Computed values

With hybrid DFT (HSE06), we obtain for AgCu4Y (space group F-43m) a softest optical mode frequency at q = 0 (negative if unstable) of 102.5 cm^-1.
Calculations on Al3As2Sb (space group Cmc2_1) with DFT (PBEsol) yield a softest optical mode frequency at q = 0 (negative if unstable) of 45.51 cm^-1.
Calculations on γ''-Ni3Nb (uniaxially strained by +1% along [110]) with PET-OMat-S (machine-learned potential) yield a softest optical mode frequency at q = 0 (negative if unstable) of 173.1 cm^-1.
With hybrid DFT (HSE06), we obtain for Al4Cu3Rh (space group P4/mmm) a softest optical mode frequency at q = 0 (negative if unstable) of 86.59 cm^-1.
With DFT (r2SCAN), we obtain for Ga2SbB2P5 (space group Cm) a softest optical mode frequency at q = 0 (negative if unstable) of 60.51 cm^-1.
Calculations on Al5As2Bi3 (space group R3m) with DFT (r2SCAN) yield a softest optical mode frequency at q = 0 (negative if unstable) of 30.05 cm^-1.
Calculations on L12 Pd3Fe (space group Pm-3m) (at p = 2.5 GPa) with MEAM (force field) yield a softest optical mode frequency at q = 0 (negative if unstable) of 127.2 cm^-1.
With DFT-LDA, we obtain for IrPt3Si8 (space group Pm-3m) a softest optical mode frequency at q = 0 (negative if unstable) of 105.2 cm^-1.
With PET-OMAD-S+D3(BJ) (machine-learned potential), we obtain for Ba3Mg2As4 (space group C2/m) (at 6 GPa) a softest optical mode frequency at q = 0 (negative if unstable) of 74.65 cm^-1.
Calculations on CuNi2Co (space group R-3m) with DFT (PBEsol) yield a softest optical mode frequency at q = 0 (negative if unstable) of 102.6 cm^-1.
Calculations on InN (uniaxially strained by -0.8% along [11-20]) with PET-MAD-S 1.6 (machine-learned potential) yield a softest optical mode frequency at q = 0 (negative if unstable) of 85.99 cm^-1.
With DFT (r2SCAN), we obtain for Li2RbSbBr6 (space group R-3) ((0001)-plane biaxial strain: -0.8%) a softest optical mode frequency at q = 0 (negative if unstable) of 40.03 cm^-1.
Calculations on PbSe2 (space group I4/mcm) (+1.5% uniaxial strain along [100]) with DFT-LDA yield a softest optical mode frequency at q = 0 (negative if unstable) of -48.93 cm^-1.
Measurements on unstrained CdSiP2 (I-42d) find a thermal conductivity of 13.6 W/(m K) (295 K). Measurements on unstrained CdSiP2 (chalcopyrite, I-42d) find a thermal conductivity of 13.6 W/(m K) (single crystal). With DFT (PBEsol), we obtain for chalcopyrite CdSiP2 ((001)-plane biaxial strain: -1%) a softest optical mode frequency at q = 0 (negative if unstable) of 62.67 cm^-1, a mean κ_lat (T = 300 K) of 13.03 W m⁻¹ K⁻¹, a phonon thermal conductivity perpendicular to the c-axis at room temperature of 13.40 W m⁻¹ K⁻¹, a c-axis κ_lat at room temperature of 12.28 W m⁻¹ K⁻¹ and an orientation-averaged phonon thermal conductivity at room temperature for isotopically pure material of 13.43 W m⁻¹ K⁻¹.
With PET-OMat-S (machine-learned potential), we obtain for ZnBeTe2 (space group P3m1) a softest optical mode frequency at q = 0 (negative if unstable) of 51.90 cm^-1, a mean κ_lat (T = 300 K) of 17.59 W m⁻¹ K⁻¹, a phonon thermal conductivity perpendicular to the c-axis at room temperature of 18.65 W m⁻¹ K⁻¹, a c-axis κ_lat at room temperature of 15.49 W m⁻¹ K⁻¹ and an orientation-averaged phonon thermal conductivity at room temperature for isotopically pure material of 18.82 W m⁻¹ K⁻¹.
With PET-MAD-S 1.6 (machine-learned potential), we obtain for SrScPt2Ga2 (space group P-3m1) a softest optical mode frequency at q = 0 (negative if unstable) of 64.56 cm^-1.